Simulation summary

BrClH₄O₂V [Cm]
functional: HSE06
remark: not the ground state
atomic volume: 14.6 Å³/atom

BInN₂ [P-4m2], (110) biaxial strain, ε = +0.75%
functional: r2SCAN
atomic volume: 10.1 Å³/atom

Ag3CuCl4 [I-42m]
functional: PBEsol
atomic volume: 23.5 Å³/atom

CdPb₄STe₄ [R-3m], +2% [1-100] uniaxial strain
functional: r2SCAN
atomic volume: 31.9 Å³/atom

AuCu₂ [C2/m]
functional: HSE12s
atomic volume: 14.1 Å³/atom

YWN3 [Ama2]
functional: PBEsol
atomic volume: 14.6 Å³/atom

HgTe [Pnma]
functional: LDA
atomic volume: 31.5 Å³/atom
experiment: HgTe (F-43m): volume 33.50 Å³/atom (diffraction)

AuCa₂Zn₃ [R-3m]
functional: PET-MAD-S 1.6 (machine-learned potential)
atomic volume: 19.9 Å³/atom

Ge₆PbSi [I-4]
functional: PBEsol
atomic volume: 24.3 Å³/atom

Cr₃Rb₃S₅Se [Cm]
functional: MACE-MPA-0 (machine-learned potential)
atomic volume: 22.5 Å³/atom

La3AlO [Pm-3m]
functional: optB88-vdW
atomic volume: 25.5 Å³/atom

NbO₆SnTa [Cm], (001) biaxial strain, ε = -1%
functional: r2SCAN
atomic volume: 14.8 Å³/atom

B₆NP₅ [P3m1]
functional: r2SCAN
atomic volume: 10.8 Å³/atom

In2AlAsSb2 [P3m1], +1% biaxial strain in the (0001) plane
functional: PBEsol
atomic volume: 31.0 Å³/atom

C₂LaNY₂ [P-3m1], (0001) biaxial strain, ε = -1%
functional: r2SCAN
atomic volume: 16.9 Å³/atom

Rh3Co [Pm-3m]
functional: r2SCAN
atomic volume: 13.3 Å³/atom

ordered ZnS₀.₂₅Se₀.₇₅ [P-4m2]
functional: Stillinger-Weber (force field)
atomic volume: 22.1 Å³/atom

CaNPt [P4₂/mmc], (110) biaxial strain, ε = +3%
functional: PET-MAD-S 1.6 (machine-learned potential)
atomic volume: 17.4 Å³/atom

AlBN₂ [P-4m2], 7.5 GPa
functional: LDA
atomic volume: 7.7 Å³/atom

YTlTe2 [C2/m]
functional: PBEsol
atomic volume: 33.0 Å³/atom

NaSe [Cmce]
functional: r2SCAN
remark: doubtful: it relaxed to a cell whose proportions differ from the given one's by over 8%
atomic volume: 24.7 Å³/atom

HfN₂Ti₂ [Immm], 10 GPa
functional: PBEsol
atomic volume: 11.6 Å³/atom

Ca₂Ga₃Zn [Cm]
functional: PET-OMAD-S (machine-learned potential)
atomic volume: 20.2 Å³/atom

Mg₂NiO₃ [Immm]
functional: HSE06
atomic volume: 9.2 Å³/atom